Computed values

With DFT-HSE06, we obtain for Ti3GaC [Pm-3m] a theoretical band gap of 0.0 eV.

Calculations on tetragonal Fe$_{2}$LaC$_{2}$ [I4/mmm] with PBEsol+DMFT yield a largest lasting moment of a d shell in the paramagnet of 0.192 μB, a largest instantaneous moment of a d shell of 1.712 μB and a mass enhancement of the quasiparticles of 1.247.

Calculations on tetragonal MoTiN [P4/nmm] with optB88-vdW yield a volume of 12 Å³ per atom.

Calculations on Ga4AlSb5 [Imm2] with DFT-HSE06 yield a theoretical smallest direct gap of 0.994 eV and a hole mass (harmonic mean over directions) of 0.107 m_e. When Al0.2Ga0.8Sb (alloy, F-43m) is measured, the band gap is 0.94 eV (300 K, cast ingot, p-type 8.6e17 to 2.8e18 cm-3, optical).

With DFT-PBEsol, we obtain for tetragonal BeMgSi$_{2}$P$_{4}$ [I-4] an energy of formation of -0.3 eV per atom.

With DFT-r2SCAN, we obtain for half-Heusler TiPtGe [F-43m] a lattice constant a of 5.947 Å, a density of 9.965 g/cm³, a mean distance to the nearest neighbour of 2.575 Å and a mean distance from Pt to its 8 nearest neighbours of 2.575 Å. Experiment gives it a = 5.935 Å (powder, diffraction).

Calculations on EuSnSeTe [R-3m] with DFT-PBEsol (remark: without LO-TO splitting) yield a top optical phonon of 144 cm⁻¹.

With r2SCAN+rVV10, we obtain for hexagonal Ta$_{4}$Sr$_{2}$Pb$_{5}$BaO$_{18}$ [P-6] an energy of formation of -2.6 eV per atom.

Calculations on monoclinic NbYSe$_{4}$ [C2/c] with DFT-PBEsol yield a volume of 24 Å³ per atom.

Calculations on monoclinic Bi$_{2}$Lu$_{3}$SbO$_{6}$ [C2/m] with optPBE-vdW (remark: doubtful) yield a density of states within about 0.4 eV of the Fermi level of 0.179 states/eV per atom.

Calculations on NbB4 [Immm] with MS-PBEl yield a volume of 9 Å³ per atom.

Calculations on tetragonal ordered Hf$_{0.5}$Zr$_{0.5}$O$_{2}$ [I-4m2] ((001) in-plane biaxial strain of +0.75%) with DFT-HSE06 yield a theoretical band gap of 5.6 eV.

Calculations on rhombohedral ordered Be$_{2}$Ge$_{0.5}$Sn$_{0.5}$ [R-3m] with DFT-HSE06 yield a density of states within about 0.2 eV of the Fermi level of 0.111 states/eV per atom.

With DFT-PBEsol, we obtain for orthorhombic Al$_{4}$GeHfO$_{10}$ [Amm2] (at 2.5 GPa) a lowest optical phonon at the zone centre (negative if imaginary) of 122.4 cm⁻¹.

Calculations on rhombohedral ordered In$_{0.25}$Ga$_{0.75}$Sb$_{0.5}$As$_{0.5}$ [R3m] with mBEEF yield a density of states within about 0.2 eV of the Fermi level of 0.024 states/eV per atom.

Calculations on cubic CoCaLiH$_{6}$ [F-43m] ((110) in-plane biaxial strain of +2%) with DFT-PBEsol yield a lowest optical phonon at the zone centre (negative if imaginary) of 175.1 cm⁻¹, a mean electronic relative permittivity of 4.512 and a long-wavelength refractive index (mean over directions) of 2.124.

Calculations on hexagonal AgCaP [P6$_{3}$/mmc] with DFT-r2SCAN yield an elastic Debye temperature of 340.5 K.

With DFT-r2SCAN, we obtain for orthorhombic Al$_{8}$RuFe$_{3}$ [Immm] a density of 5.242 g/cm³, a mean distance to the nearest neighbour of 2.483 Å, a lattice constant a of 4.262 Å, a lattice constant b of 8.452 Å, a lattice constant c of 8.521 Å and a mean distance from Ru to its 14 nearest neighbours of 2.721 Å.

Calculations on orthorhombic MnTiBaSb$_{2}$O [Pmmm] with AM05+SOC yield a density of states within about 0.2 eV of the Fermi level of 0.512 states/eV per atom, a largest spin moment on one atom of 3.413 μB and a largest orbital moment on one atom, in size of 0.050 μB.

Calculations on rhombohedral Al$_{3}$B$_{4}$N$_{7}$ [R3m] with DFT-PBEsol yield a bulk modulus of 267 GPa.

With rVV10, we obtain for Sn2SiGeSe6 [P21] a bulk modulus of 25 GPa.

With DFT (LDA), we obtain for Mg2Ru3In [Cmmm] a density of states within about 0.2 eV of the Fermi level of 1.363 states/eV per atom.

Calculations on HfMoS3Te [P3m1] with r2SCAN+D3(BJ) yield a volume of 21 Å³ per atom.

Calculations on tetragonal ordered MgHf$_{1.5}$Zr$_{0.5}$In$_{3}$ [I4mm] with r2SCAN+D3(BJ)-ATM yield a volume of 22 Å³ per atom.